DFT results

B5N4P in I-4m2 by SevenNet-l3i5 (machine-learned potential) (remark: doubtful: it relaxed to a cell whose proportions differ from the given one's by over 8%) -> bulk modulus 361 GPa
YZr2B6 in No. 191 by GGA-PBEsol -> bulk modulus 223 GPa
CuHg2GaS4 in No. 82 by GGA-PBEsol -> bulk modulus 72 GPa
ordered W2Si0.25Ge0.75 in No. 89 by MACE-MPA-0 (machine-learned potential) -> bulk modulus 338 GPa
ZrTaSnS6 in P3m1 by HSE06+D3(BJ) -> bulk modulus 49 GPa
Ga6P2AsSb3 in No. 156 by PET-OMat-S (machine-learned potential) -> bulk modulus 54 GPa
AgCuZnSiTe2Se2 in No. 1 by GGA-PBEsol -> bulk modulus 60 GPa
SrMg3Ge2 in Pn-3m by PET-OMAD-S (machine-learned potential) -> bulk modulus 40 GPa
MgHgZn2S4 in R3m by GGA-PBEsol -> bulk modulus 67 GPa
Mo2VSi6 in No. 21 by GGA-PBEsol -> bulk modulus 210 GPa
Li3ScAs2 in No. 164 by GGA-PBEsol -> bulk modulus 61 GPa
CsInS2 in No. 166 by MACE-MPA-0 (machine-learned potential) -> bulk modulus 44 GPa
HfNb2WP4 in No. 25 by PET-OMat-S (machine-learned potential) -> bulk modulus 180 GPa
CsKSbF6 in No. 156 by GGA-PBEsol -> bulk modulus 21 GPa
Cu2TlGaSe4 in No. 82 by DFT-LDA -> bulk modulus 71 GPa
AcHgO6I in No. 149 by MACE-MPA-0 (machine-learned potential) -> bulk modulus 98 GPa
Rb2Li2HfSe4 in C222 by GGA-PBEsol -> bulk modulus 17 GPa
La2PtCu in No. 38 by GGA-PBEsol -> bulk modulus 72 GPa
NbV5Ir2 in P-4m2 by HSE -> bulk modulus 264 GPa
ZnScAlSSe3 in P1 by GGA-PBEsol -> bulk modulus 33 GPa
TiNbAlC in P-6m2 by PET-OMAD-S (machine-learned potential) -> bulk modulus 146 GPa [observed: TiNbAlC (alloy, P63/mmc): bulk modulus = 183 GPa (synchrotron XRD in diamond anvil cell)]
ZnYSn2 in P4/mmm by HSEsol -> bulk modulus 72 GPa
SnHfO3 in R3m by GGA-PBEsol -> bulk modulus 129 GPa
ZrPt2O6 in No. 162 by PET-OMat-S (machine-learned potential) -> bulk modulus 197 GPa